Simulation summary

Within HSE03, GaAl5N5P (P3m1, no. 156) is found to have a calculated band-gap energy of 0.00 eV. In3GaP4 (P-43m, no. 215) was studied in PBE+SOC, where its calculated band-gap energy equals 0.72 eV. As measured, In0.75Ga0.25P (P63mc) has a band gap of 1.6 eV (nanostructure, 10 K, photoluminescence assigned to band-to-band emission). HfTiNb2C2N2 (P3m1) (+2% uniaxial strain along [11-20]) was studied in MS2, where its calculated band-gap energy equals 0.00 eV. P-AuBr ((001) plane strained biaxially by -1.6%) was studied in PBE0@PBE, where its calculated band-gap energy equals 3.03 eV. Within GW (G0W0 from PBE), β-GaN (uniaxial [111] strain of +1.5%) is found to have a calculated band-gap energy of 2.45 eV. In the lab, unstrained GaN (cubic, F-43m) shows a band gap of 3.23 eV (300 K). Within HSE06@PBE, Ga2Al3Sb5 (Cm, no. 8) (biaxially strained by -4.5% in the (001) plane, cell otherwise fixed) is found to have a calculated band-gap energy of 1.24 eV. ScCu3In2O6 (C2/m) was studied in DFT-PBEsol, where its calculated band-gap energy equals 1.09 eV. InAuSb2 (P3m1) was studied in LDA (VWN), where its calculated band-gap energy equals 0.00 eV. MgGeO3 (P4mm, no. 99) was studied in B3LYP, where its calculated band-gap energy equals 3.41 eV. Measurements on MgGeO3 (Pbca) find an optical gap of 5.68 eV (polycrystal, 295 K, diffuse reflectance). Within GW (G0W0 from PBE), GeSi7 (I-42m) is found to have a calculated band-gap energy of 0.97 eV. A two-dimensional (2D) nanosheet of Sb2STe2 (biaxially strained in plane by -1.2%) was studied in PBE0@PBE, where its calculated band-gap energy equals 2.09 eV. WC (R3m, no. 160) ((0001) plane strained biaxially by -1.2%) was studied in rev-vdW-DF2, where its calculated band-gap energy equals 0.00 eV. When unstrained WC (P-6m2) is measured, the band gap is 0 eV (a metal, no gap).